## Ca2MnWO6 [P2_1/c]
BEEF-vdW results
remark: not the ground state
largest atomic spin magnetic moment: 4.394 μB
experiment: ordered moment = 4.91 μB (for Mn, 1.9 K, neutron powder diffraction)

## CdCoOS [P4/nmm], (100) slab, slab thickness = 11.2 Å
HSE06 results
largest atomic spin magnetic moment: 2.487 μB

## TiMnO4 [P2_1/c]
PBEsol results
largest atomic spin magnetic moment: 2.359 μB

## Ca2MnI6 [R-3], 2D sheet, 2-layer-thick film
HSE06 results
largest atomic spin magnetic moment: 4.553 μB

## TiTaO4 [P2/c], (010) slab, slab thickness = 5.6 Å
HSE06 results
largest atomic spin magnetic moment: 0.724 μB

## Ca3FeN3 [Cmcm], (010) slab, slab thickness = 9.9 Å
r2SCAN results
largest atomic spin magnetic moment: 2.313 μB

## CoSb2O6 [P-31m]
PBEsol results
remark: not the ground state
largest atomic spin magnetic moment: 2.612 μB
experiment: CoSb2O6 (P42/mnm): ordered moment = 3.3 μB (powder, for Co, neutron diffraction)

## NaCrF6 [Fm-3m], (001) slab, slab thickness = 4.1 Å
PBEsol results
largest atomic spin magnetic moment: 0.843 μB

## Ra2FeTaO6 [Fm-3m]
GAM results
remark: not the ground state
largest atomic spin magnetic moment: 4.009 μB

## cubic WO3, copper-for-tungsten substitution, x_Cu = 6.25%
PBEsol results
largest atomic spin magnetic moment: 1.032 μB

## MnHg3Se4 [P-43m]
HSE06 results
largest atomic spin magnetic moment: 4.477 μB

## MnBi2GeS6 [R3]
BEEF-vdW results
remark: not the ground state; doubtful: the moment doesn't fit the electron count, so bands are partly filled on this k-mesh
largest atomic spin magnetic moment: 3.142 μB

## InMnI3, (110) film, about 8 Å thick (on the ordered crystal's own axes)
TASK results
remark: not the ground state
largest atomic spin magnetic moment: 4.535 μB

## BaAg2VS4 [I222]
HSE06 results
largest atomic spin magnetic moment: 0.995 μB

## TiCr2S6 [C2/m]
HISS results
largest atomic spin magnetic moment: 2.928 μB

## Mg2PN3 [Cmc2_1], rhenium-for-magnesium substitution, on 1 of 16 sublattice sites
r2SCAN results
remark: doubtful: two programs disagree under PBEsol
largest atomic spin magnetic moment: 1.494 μB

## Mg2TiAu3 [P4/mmm], (101) surface, 6.0 Å film
optB86b-vdW+SOC results
largest atomic spin magnetic moment: 0.766 μB
maximum absolute site-resolved orbital moment m_orb: 0.006 μB

## NiPSe3 [R-3], sheet, 1 layer
TM results
remark: not the ground state
largest atomic spin magnetic moment: 1.301 μB

## NiAsO4 [I41md]
PBEsol results
largest atomic spin magnetic moment: 0.794 μB

## NpCuPO [P4/nmm]
HSE06 results
largest atomic spin magnetic moment: 2.667 μB

## Al2VO5 [Cmcm], (001) slab, slab thickness = 9.6 Å
N12 results
largest atomic spin magnetic moment: 0.947 μB

## pyrite-type GeN2 [Pa-3], Mg substituting for Ge, 25% Mg
LMBJ results
largest atomic spin magnetic moment: 0.251 μB

## Cu2CdGeTe4 [I-42m], rhenium-for-cadmium substitution, on 1 of 4 sublattice sites
r2SCAN results
remark: doubtful
largest atomic spin magnetic moment: 0.483 μB

## MnPS3 [C2/m]
r2SCAN+rVV10 results
largest atomic spin magnetic moment: 4.375 μB
experiment: ordered moment = 4.43 μB (monoclinic layered, antiferromagnetic, for Mn, neutron powder diffraction)

## 3R-LaCuO2, molybdenum-for-lanthanum substitution, on 1 of 13 sublattice sites
DD-r2SCANH results
remark: doubtful: differences from other cells or methods may come from unequal k-meshes, smearings or other settings
largest atomic spin magnetic moment: 1.782 μB

## SrPuO4 [R-3m], (11-20) slab, slab thickness = 5.8 Å
LDA+U results
largest atomic spin magnetic moment: 2.816 μB

## Ca2VO4 [Pbam], (010) slab, slab thickness = 13.7 Å
PBEsol results
largest atomic spin magnetic moment: 0.814 μB

## Mg2Ga2AlVS6Se2 [Cm]
rSCAN results
largest atomic spin magnetic moment: 1.838 μB
optical transition energy (median): 6.129 eV

## FrCrSe2 [R3m]
revTPSS results
largest atomic spin magnetic moment: 3.114 μB

## NiPtO3 [R-3], (11-20) surface, 10.3 Å film
AM05 results
remark: not the ground state
largest atomic spin magnetic moment: 1.355 μB

## TaVMo2S6Se2 [Pm]
HSE06+D3(BJ) results
largest atomic spin magnetic moment: 1.529 μB

## TaNbO5 [Cc], rhenium-for-tantalum substitution, on 1 of 4 sublattice sites
HSE06 results
remark: doubtful: two programs disagree under PBEsol
largest atomic spin magnetic moment: 0.988 μB